crystal; space group; experimental value; functional; remark; result
VReO4; C2/m, monoclinic; -; DFT-r2SCAN; -; "largest atomic moment 1.24 μB; size of the spin polarisation at Fermi level 0.0 %"
NaTi2VO6; C2/m, monoclinic; -; r2SCAN+U; -; "largest atomic moment 1.43 μB; magnetisation 0.00 T; lead of parallel spins over the best other order -18 meV per magnetic atom"
La4Ni2O9; C222; -; DFT-r2SCAN; -; "largest atomic moment 0.87 μB; magnetisation 0.00 T; lead of parallel spins over the best other order -17 meV per magnetic atom"
Ag2FeI4; I-42m, tetragonal; -; r2SCAN+rVV10; -; "largest atomic moment 3.44 μB; magnetisation 0.00 T; lead of parallel spins over the best other order -3 meV per magnetic atom"
MnO2; Fd-3m; MnO2 (P42/mnm): ordered moment = 2.34 μB (for Mn); B3LYP; -; "largest atomic moment 2.59 μB; magnetisation 0.00 T; lead of parallel spins over the best other order -10 meV per magnetic atom"
Y6PtSb2; P-62m, hexagonal; -; DFT-r2SCAN; -; "largest atomic moment 0.38 μB; magnetisation 0.20 T; size of the spin polarisation at Fermi level 33 %; lead of parallel spins over the best other order 55.9 meV per magnetic atom"
Gd2MnCl; P63/mmc; -; DFT-PBE; -; "largest atomic moment 7.14 μB; magnetisation 1.63 T; size of the spin polarisation at Fermi level 34 %; lead of parallel spins over the best other order -1 meV per magnetic atom"
CsRbCr2Cl6; P21; -; r2SCAN+rVV10; -; "largest atomic moment 3.39 μB; magnetisation 0.00 T; lead of parallel spins over the best other order -6 meV per magnetic atom"
CrV2SbO8; C2/m; -; DFT-HSE06; -; "largest atomic moment 2.45 μB; magnetisation 0.48 T; lead of parallel spins over the best other order 5 meV per magnetic atom"
Li2NiP; P6_3/mmc, hexagonal; -; DFT-r2SCAN; the magnetic order is undecided; "largest atomic moment 0.18 μB; magnetisation 0.05 T; size of the spin polarisation at Fermi level 30 %; lead of parallel spins over the best other order 1 meV per magnetic atom"
iron(III) antimonate (FeSbO4); P-42_1m, tetragonal; -; r2SCAN+U; -; "largest atomic moment 4.01 μB; magnetisation 0.00 T; lead of parallel spins over the best other order -87 meV per magnetic atom"
Ni2CoSe3; P6_3/mmc, hexagonal; -; DFT-r2SCAN; -; "largest atomic moment 2.24 μB; magnetisation 0.00 T"
WCl2F3; Cm; -; r2SCAN+U+rVV10; -; "largest atomic moment 0.42 μB; magnetisation 0.00 T; lead of parallel spins over the best other order -18 meV per magnetic atom"
LiYMo3O8; P3m1, trigonal; -; r2SCAN+U; -; "largest atomic moment 1.09 μB; magnetisation 0.00 T; lead of parallel spins over the best other order -48 meV per magnetic atom"
LaNi4Rh; Cmmm, orthorhombic; -; DFT-r2SCAN; -; "largest atomic moment 0.62 μB; magnetisation 0.29 T; size of the spin polarisation at Fermi level 51 %; lead of parallel spins over the best other order 7 meV per magnetic atom"
Mn(NH3)S; P21/m; -; r2SCAN+rVV10; -; "largest atomic moment 3.88 μB; magnetisation 0.00 T; lead of parallel spins over the best other order -220.5 meV per magnetic atom"
molybdenum(III) iodide (MoI3); R-3, rhombohedral; -; r2SCAN+U+rVV10; -; "largest atomic moment 2.56 μB; magnetisation 0.24 T; lead of parallel spins over the best other order 1.9 meV per magnetic atom"
MgMn4Te5; Cmcm, orthorhombic; -; r2SCAN+rVV10; -; "largest atomic moment 4.38 μB; magnetisation 0.00 T; lead of parallel spins over the best other order -138 meV per magnetic atom"
Cu5O2Cl6; P-1; -; r2SCAN+rVV10; -; "largest atomic moment 0.56 μB; magnetisation 0.00 T"
YCo4Ni; P6/mmm, hexagonal; -; DFT-PBE; -; "largest atomic moment 1.57 μB; magnetisation 0.85 T; size of the spin polarisation at Fermi level 76 %; lead of parallel spins over the best other order 23 meV per magnetic atom"
LaPrFe2O6; Pmc2_1, orthorhombic; -; r2SCAN+U; 4f moments left out; "largest atomic moment 3.93 μB; magnetisation 0.00 T; lead of parallel spins over the best other order -236 meV per magnetic atom"
MgMnZn4; F-43m, cubic; -; DFT-r2SCAN; -; "largest atomic moment 4.12 μB; magnetisation 0.00 T; size of the spin polarisation at Fermi level 0.0 %; lead of parallel spins over the best other order -83 meV per magnetic atom"
CaV2O4; P21/c; ordered moment = 1.06 μB (antiferromagnetic low-temperature phase, for V, neutron powder diffraction); r2SCAN+U; -; "largest atomic moment 1.50 μB; magnetisation 0.00 T; lead of parallel spins over the best other order -23 meV per magnetic atom"
Cs3Fe4S6; P-1, triclinic; -; DFT-r2SCAN; -; "largest atomic moment 3.22 μB; magnetisation 0.00 T; lead of parallel spins over the best other order -198 meV per magnetic atom"
PaUO4Cl2; Cm, monoclinic; -; r2SCAN+rVV10; -; "largest atomic moment 0.87 μB; magnetisation 0.00 T; lead of parallel spins over the best other order -8 meV per magnetic atom"
Gd6SnSb; Fm-3m, cubic; -; DFT-r2SCAN; -; "largest atomic moment 7.70 μB; magnetisation 2.43 T; size of the spin polarisation at Fermi level 68 %; lead of parallel spins over the best other order 59 meV per magnetic atom"
Sr5Cr3Os3O17; Cm, monoclinic; -; DFT-r2SCAN; -; "largest atomic moment 2.23 μB; magnetisation 0.00 T; size of the spin polarisation at Fermi level 0.0 %"
NiMnWO6; P42nm; -; r2SCAN+U; -; "largest atomic moment 2.59 μB; magnetisation 0.00 T; lead of parallel spins over the best other order -20 meV per magnetic atom"
vanadium antimonate (VSbO4); Cmmm, orthorhombic; -; DFT-r2SCAN; -; "largest atomic moment 1.48 μB; magnetisation 0.00 T; lead of parallel spins over the best other order -40 meV per magnetic atom"
Co2TeO6; P21/c; -; r2SCAN+U+rVV10; -; "largest atomic moment 2.80 μB; magnetisation 0.00 T"
Ti3NbH6; R-3m; -; DFT-PBE; -; "largest atomic moment 0.08 μB; magnetisation 0.07 T; size of the spin polarisation at Fermi level 13 %; lead of parallel spins over the best other order 0.0 meV per magnetic atom"
UB3C3; Pm-3n; -; DFT-r2SCAN; -; "largest atomic moment 2.44 μB; magnetisation 0.61 T; size of the spin polarisation at Fermi level 100 %; lead of parallel spins over the best other order 16 meV per magnetic atom"